Simulation summary

Experiment gives Fe3Sn (P63/mmc) an ordered moment of 2.2 μB (for Fe, saturation magnetisation) and a saturation magnetisation of 1.48 T (300 K). At the r2SCAN level, D019 Fe3Sn (P63/mmc) shows a largest atomic moment of 2.78 μB, a magnetisation of 1.64 T, a size of the spin polarisation at Fermi level of 31 % and a lead of parallel spins over the best other order of 49 meV per magnetic atom.